compound	symmetry	case	experimental value	functional	remark	result
CaAl2Si2-type BaCd2As2 (10-11) surface	-	10.4 Å film	-	LDA	doubtful: it includes the strain energy of another functional's geometry	surface energy per unit area 0.8 J/m2
Cu3In2GaS3Se3	P31m	-	-	PW91	doubtful: it includes the strain energy of another functional's geometry	enthalpy of formation -0.4 eV/atom
iridium monosilicide (IrSi)	P2_13	Fe dopant on an Ir site, 1 in 16	-	PBEsol	doubtful	energy of substitution 0.5 eV
Al4B4N4AsP3	P-6m2	-	-	PBE+D3(BJ)	-	mixing energy relative to AlBNAs and AlBNP in the P-6m2 structure -3.855 meV/atom
Ti2MoAl (110) surface	Fm-3m	6.7 Å film	-	PBE	-	work function φ 4.5 eV
zuktamrurite (iron diphosphide)	-	(010) surface plane, 11.3 Å film	-	PW91	doubtful	electron affinity (EA) 5.1 eV
ordered In0.5Al0.5N (11-20) surface	P3m1	6.6 Å film	-	PBE0@PBE	-	electron affinity (EA) 3.7 eV
B3P2N	Cmc2_1	-	-	LDA	-	directional harmonic mean hole mass ⟨1/mh*⟩⁻¹ 0.561 m_0
ordered Mg0.4Cd0.4Hg0.2Te0.2Se0.8 (100) surface	C2	14.5 Å film	-	r2SCAN	doubtful: the cells may differ in a second way, such as a distortion that only some of them made, so their differences needn't come from the stated change	calculated smallest direct gap 1.355 eV
zincblende beryllium sulfide	-	As dopant on a S site, 3.7% As	-	mBJ	-	net μ_spin per cell 1 Bohr magnetons; max. atomic spin moment ms 0.324 Bohr magnetons
RhCo	P-6m2	-	-	PBEsol	-	average electron speed at the Fermi level 3.639 10⁵ m/s; spin polarization near the Fermi level -15.72 %; max. atomic spin moment ms 1.973 Bohr magnetons
ordered Mg0.25Zn0.375Cd0.375O	Pm	-	-	RPBE	-	directional harmonic mean hole mass ⟨1/mh*⟩⁻¹ 0.515 m_0
TiSnSe4	P3m1	-	-	r2SCAN+rVV10	-	calculated energy gap between occupied and unoccupied states 0.114 eV
Pd2AgSn2 (11-20) surface	P3m1	6.7 Å film	-	PBEsol	doubtful	DOS within ~0.2 eV of EF 0.389 states/eV per atom
Ti6SeS5	P-6m2	neutral N interstitial defect, 36-atom cell, from the pure elements	-	PBEsol	-	ΔEf 1.2 eV
B1 lead sulfide	-	neutral S on the Pb site, 32-atom cell	undoped PbS (galena, Fm-3m): band gap = 0.4 eV	HSEsol	doubtful	calculated largest energy gap near the Fermi level 0.353 eV
Sc2Pt3Si2	Pbam	neutral missing Pt atom (4-fold site), 28-atom cell, from the pure elements	-	PBE	-	ΔEf 2.8 eV
tungsten (W)	-	thin film exposing the (001) face, about 8 Å thick, with In for the outermost W	-	PBEsol	-	work function φ 4.5 eV
ordered In0.4Ga0.4Al0.2As	R3m	-	-	SevenNet-l3i5 (machine-learned potential)	-	compression modulus 55 GPa
ordered LiGaSi0.5Ge0.5	P-4m2	neutral missing Si atom, 24-atom cell, from the pure elements	-	PBEsol	-	ΔEf 1.4 eV
ordered AlP0.2As0.6Sb0.2 (11-20) surface	R3m	6.0 Å film	-	LDA	-	mean nearest-neighbour distance 2.425 Å; film thickness (nucleus to nucleus) 4.964 Å; shortest interatomic contact 2.313 Å
CaHfSi2	Amm2	-	-	MACE-MPA-0 (machine-learned potential)	-	compression modulus 95 GPa
Zr2TeSe3	-	sheet	-	PBEsol	-	enthalpy of formation -1.2 eV/atom
ordered W0.5Mo0.5Se1.5Te0.5	Pmc2_1	-	-	PET-MAD-S 1.6+D3(BJ) (machine-learned potential)	-	compression modulus 44 GPa
AuCuSn2 (10-10) surface	P-3m1	14.9 Å film	-	rev-vdW-DF2	doubtful: it includes the strain energy of another functional's geometry	surface energy per unit area 0.8 J/m2
RuIrSi4	R-3m	(11-20) surface, 5.7 Å film	-	PBEsol	-	DOS within ~0.2 eV of EF 0.499 states/eV per atom
ordered GeS0.5Se0.5	Pmc2_1	two-dimensional structure, 1 layer	GeS0.5Se0.5 (alloy, Pnma): ionisation energy = 5.6 eV (XPS)	optB88-vdW	-	valence band maximum below the vacuum level 5.1 eV
TaSiC2	P6_3mc	Al dopant on a Si site, 1 in 8	-	LDA	-	DOS within ~0.4 eV of EF 0.337 states/eV per atom
MgCdZn4O6	P3m1	In dopant on a Zn site (site 4 of 4), 1 in 12	-	LAK	-	calculated largest energy gap near the Fermi level 0.842 eV; calculated energy gap between occupied and unoccupied states 0.000 eV
Ta2CuAl (110) surface	Pmmm	9.3 Å film	-	LDA	-	DOS within ~0.2 eV of EF 0.829 states/eV per atom
NiAgAl2 (11-20) surface	R3m	7.1 Å film	-	PBE	-	surface energy per unit area 1.1 J/m2
Ga2AlN3 (11-20) surface	P3m1	6.3 Å film	Ga2AlN3 (alloy, P63mc): band gap = 4.09 eV (film, photoluminescence peak)	HSE06@PBE	-	calculated E_gap 3.2 eV